- cadmium selenide (CdSe) (Fm-3m): DFT (r2SCAN) bulk modulus 70 GPa [lab value: bulk modulus 74 GPa (6-coordinate, high-pressure phase)]
- Sn3SiO8 (R-3), +0.8% biaxial strain in the (0001) plane: vdW-DF2 calculated smallest direct gap 1.143 eV
- yttrium niobate (YNbO4) (P-4m2): PET-MAD-S 1.6 (machine-learned potential) volume 11.4 Å³ per atom [lab value: YNbO4 (C2/c): volume 12.22 Å³/atom (diffraction)]
- zinc metasilicate (ZnSiO3) (Imm2), under biaxial strain of +2.4% in the (100) plane, other dimensions fixed: DFT (PBEsol) mean distance to the nearest neighbour 1.862 Å, shortest distance from O to its first shell of neighbours 1.801 Å, longest distance from O to its first shell of neighbours 2.037 Å
- C6MoTa5 (C2/m), under 20 GPa: DFT (r2SCAN) density of states within about 0.4 eV of the Fermi level 0.312 states/eV per atom
- ordered Ga0.5Al0.5P (R3m): MACE-MPA-0 (machine-learned potential) volume 20.8 Å³ per atom
- wurtzite zinc telluride, under biaxial strain of -0.5% in the (0001) plane: PBE+D3(BJ) energy relative to the unstrained cell 0.476 meV/atom, mean in-plane stress, positive in tension -0.477 GPa
- N2NbV (Pmm2): MACE-MPA-0 (machine-learned potential) (remark: without LO-TO splitting) top optical phonon 540 cm⁻¹
- B2AsSb (R3m), -2% uniaxial strain along [0001]: MACE-MPA-0+D3(BJ) (machine-learned potential) volume 15.7 Å³ per atom
- ordered WS1.25Se0.75 (P3m1), under biaxial strain of -2% in the (0001) plane: PBE0 calculated smallest direct gap 2.919 eV
- ZnSiN2 (P3m1), +1% uniaxial strain along [0001], other dimensions held: PET-OMAD-S (machine-learned potential) (remark: without LO-TO splitting) top optical phonon 987 cm⁻¹
- AlGaNSb (P3m1): DFT (PBEsol) calculated band gap 0.00 eV
- In2NP (P-6m2): rev-vdW-DF2 energy of formation 0.68 eV per atom
- AgCuInPt (Pmmm): SevenNet-0 (machine-learned potential) volume 16.5 Å³ per atom
- GeSi3O8 (C2), +1.6% uniaxial strain along [010]: MACE-MPA-0 (machine-learned potential) energy relative to the unstrained cell 0.616 meV/atom, uniaxial stress, positive in tension 0.793 GPa
- hexagonal close-packed ruthenium, under biaxial strain of +2% in the (0001) plane: DFT (PBEsol) strain normal to the (0001) plane -1.115 %
- FeMnO6P2 (R3): DFT (PBEsol) largest spin moment on one atom 4.225 μB
- HfN3Ti2 (P-3m1): DFT (PBEsol) density of states within about 0.2 eV of the Fermi level 0.354 states/eV per atom
- ordered Zr0.5Ti0.5Se2 (P2/m), under biaxial strain of +2.4% in the (100) plane, other dimensions fixed: r2SCAN+D3(BJ) energy relative to the unstrained cell 11.31 meV/atom, mean in-plane stress, positive in tension 3.211 GPa
- lithium tantalate (LiTaO3) (C2/c): MACE-MPA-0 (machine-learned potential) volume 12.5 Å³ per atom [lab value: LiTaO3 (R3c): volume 10.57 Å³/atom (293 K, diffraction)]
- LiSb (P4/mmm): WC density of states within about 0.2 eV of the Fermi level 0.295 states/eV per atom, mean Fermi velocity 13.12 10⁵ m/s
- HfNb3O8 (Pmmm), under biaxial strain of +1.6% in the (001) plane: DFT (PBEsol) density of states within about 0.4 eV of the Fermi level 0.491 states/eV per atom, energy relative to the unstrained cell 9.573 meV/atom, mean in-plane stress, positive in tension 8.101 GPa
- Ag2Au3Sn (C2/m): DFT (PBEsol) density of states within about 0.2 eV of the Fermi level 0.234 states/eV per atom
- Pt3NiGe2Si2 (Pm), -1.5% biaxial strain in the (001) plane: PET-OMat-S (machine-learned potential) energy relative to the unstrained cell 5.013 meV/atom, mean in-plane stress, positive in tension -3.501 GPa
- Co3PtRh (R3m): DFT (LDA) (remark: doubtful: it includes the strain energy of another functional's geometry) energy of formation 0.10 eV per atom
- TiNiGa (P-62m): DFT (PBE) volume 14.0 Å³ per atom [lab value: volume 14.08 Å³/atom (diffraction)]
- TiVO4 (I-4m2): MACE-MPA-0 (machine-learned potential) lowest optical phonon at the zone centre (negative if imaginary) 26.47 cm⁻¹
- vanadium monoselenide (VSe) (Cmcm): DFT (LDA) net moment 0.00 μB per atom
- CuI2P2Rh2 (F-43m): MACE-MPA-0 (machine-learned potential) lowest optical phonon at the zone centre (negative if imaginary) 42.06 cm⁻¹
- GaGe2SbTe5 (P3m1), P3m1 ordering, 10% unlike pairs: LDA (VWN) density of states within about 0.4 eV of the Fermi level 0.354 states/eV per atom
- Si2TiV (Pmmm): DFT (PBEsol) lattice constant a 3.403 Å, lattice constant b 3.755 Å, lattice constant c 4.178 Å, density 4.820 g/cm³, mean distance to the nearest neighbour 2.534 Å
- Ge2SSe, sheet: hybrid DFT (HSE06) electron affinity 3.07 eV